First-principles data

[r2SCAN meta-GGA] tetragonal Al6Zn3SiP4Se8 (110) surface [I-4]: surface energy = 0.87 J/m2
[r2SCAN+rVV10] orthorhombic Cd2MgCs2Te4 [Ibam]: K_0 = 20 GPa
[a hybrid's calculation of manganese's light (HSE06 ΔSCF on r2SCAN+U's structure, scaled to measurement)] orthorhombic Zn2Ag3KCl8 [Pmn21]: photon energy of Mn(II) emission = 2.31 eV
[r2SCAN meta-GGA] trigonal Al6Sc12BaN9 [P-31m]: K_0 = 75 GPa
[the study of adsorption in HSE06+D4 (starting from r2SCAN's structures)] Ni9Pd4SiTe25 [P3], (0001) surface (remark: on one of two sides that nearly tie): energy change on hydrogen adsorption using the HSE06 hybrid functional with Grimme's D4 dispersion = -0.37 eV, E_ads(H) − E_ads(S) (HSE06+D4) = 0.35 eV
[r2SCAN meta-GGA] monoclinic HfBaGe2O7 [P21/c]: magnetic moment per atom = 0.00 μB/atom
[r2SCAN meta-GGA] tetragonal Ta2Hf3Ba4Cs2O16 [I4/mmm]: average volume per atom = 15.5 Å3/atom
[HSE06 hybrid DFT] Li7Ag32AuF40 [P4]: calculated bandgap energy = 1.06 eV
[the study of adsorption in HSE06 (starting from r2SCAN's structures)] LiCu3Ti2O6 [C2/m], (100) surface, slab: large: E_ads of CO (HSE06) = -0.25 eV
[r2SCAN meta-GGA] monoclinic GaScPr2O6 [P21/c], neutral O vacancy defect (VO), O-rich: defect formation energy = 6.14 eV
[DFT (PBEsol)] TiReB3 [Cmcm]: ρ_calc = 9.90 g/cm^3, E_compound − E_competing phases = 80 meV per atom, DOS(E_F) = 0.22 per eV per atom
[HSE06 hybrid DFT] tetragonal Al2InNaSe4 [I422]: calculated bandgap energy = 2.23 eV
[r2SCAN meta-GGA] trigonal Zn4Mg5O9 [P-3m1]: modulus of rigidity (G) = 96 GPa, modulus of elasticity in tension = 244 GPa
[r2SCAN meta-GGA] orthorhombic GaPt3Ge5 (310) surface [Pmn21]: electron work function = 4.59 eV
[r2SCAN meta-GGA] Na2CaMn2V2SiO12 [I41/acd]: magnetic moment per atom = 0.00 μB/atom
[HSE06 hybrid DFT] rhombohedral ordered GaGe0.5Si0.5Se [R3m]: calculated E_g^dir = 1.32 eV, calculated energy gap including spin-orbit interaction = 1.30 eV
[r2SCAN meta-GGA] cubic Cu3Ni6Li3Si4 [F-43m]: average volume per atom = 10.7 Å3/atom
[r2SCAN+rVV10] orthorhombic Ir2Gd3Te (010) surface [Pmn21]: surface energy = 0.62 J/m2
[r2SCAN+rVV10] rhombohedral ordered InTe0.5Se2.5 [R3m]: magnetic moment per atom = 0.00 μB/atom
[r2SCAN meta-GGA] orthorhombic Ni25ZrY4 [Cmmm]: average volume per atom = 13.1 Å3/atom
[r2SCAN meta-GGA] hexagonal V3Sr5O13 [P63/m]: K_0 = 74 GPa
[r2SCAN meta-GGA] monoclinic W4Y5LaSb2O24 (110) surface [P2]: surface energy = 0.91 J/m2
[r2SCAN meta-GGA] cubic GaY4Te3 [I-43m]: formation energy per atom = -1.41 eV atom⁻¹
[r2SCAN+U+rVV10] CrOCl [Pmmn] (remark: the magnetic order is undecided): maximum on-site magnetic moment = 2.46 μ_B, magnetization = 0.74 T, energy of the lowest non-ferromagnetic order relative to the ferromagnetic state = 0.0 meV per magnetic atom
[r2SCAN+D4, with faces that a learned potential relaxed and DFT didn't] rhombohedral Sc2C [R-3m]: 5 nm particle formation energy from slabs optimized with a machine learning potential rather than DFT = -0.374 eV atom⁻¹
[r2SCAN+rVV10] orthorhombic MnO2 [Pnma]: ρ_calc = 5.12 g/cm^3, E_compound − E_competing phases = 11 meV per atom, cohesive energy = 5.12 eV atom⁻¹; vs lab value: MnO2 (phase not stated): cohesive energy = 1299.1 kJ/mol (298.15 K, atomisation enthalpy at 298 K); MnO2 (β, P42/mnm): density = 5.03 g/cm³
[r2SCAN meta-GGA] cubic CoGe2 [Fm-3m]: modulus of rigidity (G) = 41 GPa, modulus of elasticity in tension = 112 GPa
[r2SCAN meta-GGA] trigonal ScGe4Te2 (0001) surface [P-3m1]: surface energy = 0.05 J/m2
[r2SCAN meta-GGA] cubic AlMo6Si [Pm-3]: formation energy per atom = -0.30 eV atom⁻¹
[evGW0] Zn8Ge3SiO16 [P-4]: calculated bandgap energy = 5.24 eV
[r2SCAN meta-GGA] orthorhombic HfO2 [Pbca]: area-weighted mean surface energy from the Wulff construction = 1.49 J/m2, flatness of the Wulff construction = 1.02, elongation of the equilibrium morphology = 1.14, sphericity of the Wulff shape = 0.92, formation energy of a 5-nanometer particle = -3.657 eV atom⁻¹
[r2SCAN+rVV10] orthorhombic AsON [I212121]: average volume per atom = 14.4 Å3/atom